DFT results

At the rVV10 level, ordered Zr0.2Ti0.8Se2 (space group P-3m1) (at a pressure of 2 GPa) shows a density of states within about 0.4 eV of the Fermi level of 0.391 states/eV per atom. At the HISS level, BaPuO3 (space group Pm-3m) shows a magnetic moment of 0.80 μB per atom. According to SevenNet-0 (machine-learned potential), ordered Hg0.4Mg0.6Se (space group R3m) (remark: without LO-TO splitting) has a highest zone-center phonon of 276 cm⁻¹. According to GGA-PBEsol, FePt2Ni3 (space group Pmmm) (at a pressure of 4 GPa) has a reflectance at 589 nm of 70.65 %, a refractive index at 589 nm of 2.423, an extinction coefficient at 589 nm of 4.615, a refractive index at 193 nm of 1.318 and an extinction coefficient at 193 nm of 1.684. At the r²SCAN level, ordered CoPTe0.625Se0.375 (space group P1) (-1% equibiaxial strain in (001)) (remark: doubtful: the cell isn't fully relaxed) shows a hole mass (harmonic mean over directions) of 0.478 m_e, an energy relative to the unstrained cell of 3.383 meV/atom and a mean in-plane stress, positive in tension of -3.492 GPa. According to SevenNet-l3i5 (machine-learned potential), Ir3Pd5 (space group P4/mmm) has a bulk modulus of 219 GPa. At the GGA-PBEsol level, NaBrI6 (space group R-3m) shows an elastic constant C13 of 12.92 GPa, an elastic constant C33 of 17.38 GPa, an elastic constant C44 of 13.01 GPa, a Poisson's ratio (Hill average) of 0.325, a longitudinal speed of sound in a polycrystal of 2.299 km/s and a transverse speed of sound in a polycrystal of 1.170 km/s. According to GFN1-xTB (tight binding), Ir7Sn (space group Fm-3m) has a shear modulus (Hill average) of 131.1 GPa, a Young's modulus (Hill average) of 329.9 GPa, an elastic constant C11 of 368.4 GPa, an elastic constant C12 of 157.2 GPa, an elastic constant C44 of 151.5 GPa and a Poisson's ratio (Hill average) of 0.258. According to r²SCAN, VRhPd6 (space group P4/mmm) has a bulk modulus of 190 GPa. According to RPA@r2SCAN, CuAuAgSn2 (space group P3m1) (remark: doubtful: it includes the strain energy of another functional's geometry) has a formation energy of 0.10 eV per atom. According to EAM (force field), MoAu3Ni (space group C2/c) has a bulk modulus of 152 GPa. According to r²SCAN, KSmO2 (space group R-3m) (+2.25% uniaxial strain along [11-20], other dimensions held) has a magnetic moment of 1.25 μB per atom. According to PET-MAD-S 1.6 (machine-learned potential), NbSi7C3Ge5 (space group R3m) (remark: without LO-TO splitting) has a highest zone-center phonon of 761 cm⁻¹. According to r²SCAN, Pt2Se3 (space group R-3m) has a theoretical band gap of 0.00 eV. According to GW (G₀W₀@HSE06), Ca3YNP2 (space group Immm) ([001] axis strained uniaxially by +0.75%) has a theoretical band gap of 1.71 eV. At the PET-OMat-S (machine-learned potential) level, Gd3Co2Zn (space group P4/mmm) (using the Lu3Co2Zn cell parameters) shows a bulk modulus of 97 GPa. At the r²SCAN level, Ni2In3 (space group P-3m1) ([0001] axis strained uniaxially by -2.4%) shows a mean transverse strain of 0.703 %. According to optB88-vdW, CuInSn6 (space group R-3) has a volume of 26.8 Å³ per atom. According to BLYP+D3, KClF6 (space group R-3m) (+1.6% equibiaxial strain in (11-20)) has a volume of 15.0 Å³ per atom. At the HSE level, IrCuAl2 (space group Cmme) (-2.4% uniaxial strain along [010]) shows a volume of 13.1 Å³ per atom. At the GGA-PBEsol level, Ti2CrPt9 (space group P4/mmm) (-1% equibiaxial strain in (110)) shows a volume of 14.5 Å³ per atom. At the r²SCAN level, ordered Sn2CTe0.5Se0.5 (space group P-6m2) (at a pressure of 6 GPa) shows a change in volume of -6.088 %. According to BLYP, BaSrScHfO6 (space group F-43m) has a density of states within about 0.2 eV of the Fermi level of 0.682 states/eV per atom. According to GGA-PBEsol, Li3MgPd4Zn4 (space group Cm) has a formation energy of -0.48 eV per atom. At the GGA-PBEsol level, Mo3Pt5 (space group P4/mmm) shows a bulk modulus of 290 GPa. According to OFR2, Sc2SnO (space group P63/mmc) has a volume of 16.4 Å³ per atom. According to RPA@r2SCAN, InSbSe3 (space group P3m1) has a formation energy of -0.44 eV per atom. According to MACE-MPA-0 (machine-learned potential), Li2RhGa (space group F-43m) has a volume of 13.6 Å³ per atom. As measured, it has a volume of 13.72 Å³/atom (diffraction). According to r²SCAN, Sn4SiCGe4 (space group P1) (+0.5% equibiaxial strain in (001)) has a volume of 24.1 Å³ per atom. According to r²SCAN, Zn2MoO4 (space group C2/c) has a formation energy of -1.68 eV per atom. According to SevenNet-0 (machine-learned potential), RuFeZn4 (space group Pmmm) has a volume of 14.0 Å³ per atom. At the PET-OMat-S (machine-learned potential) level, C15 NbCo2 ([001] axis strained uniaxially by -3%) shows a volume of 12.5 Å³ per atom. Experiment gives unstrained NbCo2 (Fd-3m) a volume of 12.95 Å³/atom (diffraction).